DFT results

L10 TiRh, +1.2% biaxial strain in the (001) plane; DFT-r2SCAN; atomic volume: 14.9 Å³/atom [measured: unstrained TiRh (P4/mmm): volume 14.60 Å³/atom (diffraction)]